Simulation summary

[rev-vdW-DF2] CeClMoO₄ in Pc: V/N = 15 Å³/atom [expt.: volume = 15.71 Å³/atom (297 K, diffraction)]
[DFT (PBE)] TaMn2 in P63/mmc: V/N = 13 Å³/atom [expt.: volume = 13.26 Å³/atom (diffraction)]
[BEEF-vdW] perovskite LaO₃Sc: V/N = 14 Å³/atom [expt.: volume = 13.31 Å³/atom (diffraction)]
[DFT (PBE)] AgHf in P4/nmm: V/N = 20 Å³/atom
[DFT (PBEsol)] Co₂Si in Pnma: V/N = 10 Å³/atom [expt.: volume = 10.89 Å³/atom (diffraction)]
[rVV10] beta-O₃U: V/N = 16 Å³/atom [expt.: O3U (Pm-3m): volume = 18.06 Å³/atom (diffraction)]
[vdW-DF3-opt2] CaMn₂O₄ in Pbcm: V/N = 11 Å³/atom [expt.: volume = 10.91 Å³/atom (300 K, diffraction)]
[r²SCANh] 3R-CuInO₂: V/N = 14 Å³/atom [expt.: volume = 13.60 Å³/atom (diffraction)]